First-principles data

compound; symmetry; system; method; remark; result; experimental value
ordered Cd0.5Zn0.5I2; I41cd; -; r2SCAN+rVV10; -; volume 38.6 Å³ per atom; -
BaThIr4Ge4; P4/mmm; -; r2SCAN meta-GGA; -; "energy above competing phases 72 meV/atom; states at Fermi level 0.47 per eV per atom"; -
In3Se4; R-3m; spin-orbit: if heavy; phonons alone in r2SCAN, at 300 K; -; "phonon-limited resistivity at 300 K in r2SCAN, with any correction for spin-orbit coupling 98.75 μΩ cm; mean free path of electrons at 300 K in r2SCAN, with any correction for spin-orbit coupling 5.1 nm"; -
ZnCN2 (zinc cyanamide); R-3m; -; r2SCAN meta-GGA; -; electronic permittivity by r2SCAN 4.49; -
Ho4Sb3; I4/mmm; (114) surface; DFT (PBEsol); -; surface energy 0.92 J/m²; -
MgCdZn2Si3As6S; P1; -; r2SCANh; -; "calculated least direct gap 2.35 eV; density 4.42 g/cm³"; -
Ag2Be6ScAlO10; P-3m1; -; r2SCAN meta-GGA; -; net moment 0.00 μB per atom; -
Pb2Cd3O7; Cmc21; -; self-consistent phonons (a learned potential corrected by r2SCAN, on DFT's structure as the potential relaxed it when warm); -; "vibrational free energy at 600 K by SCPH in a potential corrected to r2SCAN -101.7 meV per atom; volume at 600 K by SCPH in a potential corrected to r2SCAN 13.98 Å³ per atom; anharmonicity σ at 600 K by SCPH in a potential corrected to r2SCAN 0.37"; -
Ta2Nb2V7Ge; P3m1; -; r2SCAN meta-GGA; -; "shear modulus 69 GPa; Young's modulus 186 GPa"; -
HfTe; P-6m2; -; r2SCAN+rVV10; only rough, in a semimetal; ratio of the second-greatest to the greatest of the three principal plasma energies 0.84; -
Pd6Ga2S9; F222; -; r2SCAN meta-GGA; -; energy of formation -0.54 eV per atom; -
half-Heusler MnIrSb; -; (110) surface; r2SCAN meta-GGA; -; work function 4.49 eV; -
Zr2Pd3Hg; P4mm; -; r2SCAN meta-GGA; -; net moment 0.00 μB per atom; -
Co3InSnS2; R-3m; -; strained cells' stresses (r2SCAN); -; longitudinal modulus, as AMSET was given it 210 GPa; -
beta-strontium cyanamide; R-3m; -; r2SCAN meta-GGA; -; electronic permittivity by r2SCAN 3.04; -
Zn3Ni13O16; Im-3m; -; r2SCAN+U; -; "largest atomic moment 1.68 μB; magnetisation 0.00 T; lead of parallel spins over the best other order -101 meV per magnetic atom"; -
AuAlSnTe4; I-4; temperature: 600, bands: hse06, carriers: holes, doping: 19; AMSET without the carriers' screening of phonons (r2SCAN's bands fitted to HSE06's, with spin-orbit coupling); -; Seebeck coefficient with 10¹⁹ holes per cm³ at 600 K by AMSET 385 μV/K; -
MgZnGe3Te5; R3m; -; r2SCAN meta-GGA; -; calculated Kane energy of the transition across the least direct gap 4.21 eV; -
ZrSiS (zirconium silicon sulfide); P4/nmm; -; r2SCAN meta-GGA; -; volume 17.1 Å³ per atom; volume = 16.86 Å³/atom (diffraction)
MgCd7Te16; R-3; -; r2SCAN+rVV10; -; "density 6.45 g/cm³; energy above competing phases 37 meV/atom; cohesive energy 2.47 eV/atom"; -
Nb6Mo3PtIn2; P42/mmc; -; r2SCAN meta-GGA; -; "density 10.07 g/cm³; energy above competing phases 138 meV/atom; cohesive energy 5.60 eV/atom; states at Fermi level 0.95 per eV per atom"; -
VSi2 (vanadium disilicide); F222; -; r2SCAN meta-GGA; -; energy of formation -0.46 eV per atom; VSi2 (P6222): formation enthalpy = -125.52 kJ/mol (298 K)
InAlSb2; I-42d; -; r2SCAN+rVV10; -; net moment 0.00 μB per atom; -
Po2Te; P-3m1; -; r2SCAN meta-GGA; -; bulk modulus 19 GPa; -